Calculations on Ti3NbO8 (P2/m) (+2% equibiaxial strain in (010)) with GFN1-xTB (tight binding) yield a calculated E_gap of 0.00 eV.
Calculations on PbSb2O6 (lead metaantimonate) (R3) with SevenNet-l3i5 (machine-learned potential) yield a Voigt–Reuss–Hill shear modulus of 17.84 GPa, a Young's modulus E in the Hill approximation of 45.84 GPa, an elastic stiffness constant C11 of 78.64 GPa, an elastic stiffness constant C12 of 45.68 GPa, an elastic stiffness constant C13 of 19.83 GPa and an elastic stiffness constant C33 of 34.67 GPa.
Calculations on CdCl2 (cadmium(II) chloride) (R-3m) (+1.5% equibiaxial strain in (0001)) with PBE+D3(BJ) yield a total (electronic + ionic) dielectric constant of 7.3.
Calculations on 4H-ZnS (P63mc) with SevenNet-0+D3(BJ) (machine-learned potential) yield an atomic volume of 19.5 Å³/atom. As measured, ZnS (P63mc) has a volume of 19.81 Å³/atom (4-layer polytype, diffraction).